Computed values

ordered W0.5Mo0.5Si2 (P4/nmm)
functional: r2SCAN
electronic density of states near the Fermi level (within about 0.4 eV): 0.086 states/eV per atom

Pt3CdAg (P2/m)
functional: LDA
electronic density of states near the Fermi level (within about 0.4 eV): 0.575 states/eV per atom
E_mix (ref. Pt3Ag2 and Pt3Cd2, both R-3m): -40.53 meV atom⁻¹

Al8CuRuW2 (P312)
functional: r2SCAN
electronic density of states near the Fermi level (within about 0.4 eV): 0.573 states/eV per atom

Zr2Sb (P4/nmm)
functional: BLYP
electronic density of states near the Fermi level (within about 0.4 eV): 0.704 states/eV per atom

Zn2AgAu3 (P4/mmm)
functional: PBEsol
electronic density of states near the Fermi level (within about 0.4 eV): 0.254 states/eV per atom

TiWCoPt (Pmmm)
functional: r2SCAN+rVV10
electronic density of states near the Fermi level (within about 0.4 eV): 0.800 states/eV per atom

spinel Ga2CuO4
functional: PBEsol
electronic density of states near the Fermi level (within about 0.4 eV): 0.488 states/eV per atom
spin polarization near the Fermi level: -69.63 %
highest zone-center phonon frequency of the computed cell: 651.3 1/cm
largest local spin magnetic moment μ_spin: 0.617 μ_B

Lu2YLa3Se3S3 (Cm)
functional: HSE06
electronic density of states near the Fermi level (within about 0.4 eV): 0.342 states/eV per atom
E_mix (ref. LaYSeS and LaLuSeS, both R3m): 0.943 meV atom⁻¹

AuAgPt2Zr8 (I4/mmm)
functional: PBEsol
electronic density of states near the Fermi level (within about 0.4 eV): 0.652 states/eV per atom

Au4Cr (C2/m), +4.5% biaxial strain in the (001) plane
functional: LDA
electronic density of states near the Fermi level (within about 0.4 eV): 0.550 states/eV per atom
largest local spin magnetic moment μ_spin: 3.427 μ_B
expt.: unstrained Au4Cr (Au4X structure, I4/m): ordered moment 3.2 μB (for Cr, literature magnetic measurement)

Mo2ReS5Te (Cm)
functional: optB86b-vdW
electronic density of states near the Fermi level (within about 0.4 eV): 0.501 states/eV per atom

AuFe2C (C2/m)
functional: LDA
electronic density of states near the Fermi level (within about 0.4 eV): 0.756 states/eV per atom
spin polarization near the Fermi level: -60.96 %
largest local spin magnetic moment μ_spin: 1.665 μ_B

Ce4Mn4Si3Ge (I4mm)
functional: HSE06
electronic density of states near the Fermi level (within about 0.4 eV): 0.718 states/eV per atom
E_mix (ref. CeMnSi and CeMnGe, both P4/nmm): 1.353 meV atom⁻¹

AlTa3C2 MAX phase
functional: LDA
electronic density of states near the Fermi level (within about 0.4 eV): 0.198 states/eV per atom

D019 MoCo3 (P63/mmc)
functional: r2SCAN-L
electronic density of states near the Fermi level (within about 0.4 eV): 0.836 states/eV per atom
spin polarization near the Fermi level: 1.82 %
largest local spin magnetic moment μ_spin: 0.518 μ_B

TaNbV2Al2 (Imm2)
functional: BEEF-vdW
electronic density of states near the Fermi level (within about 0.4 eV): 0.890 states/eV per atom
E_mix (ref. TaVAl and NbVAl, both Imma): 1.419 meV atom⁻¹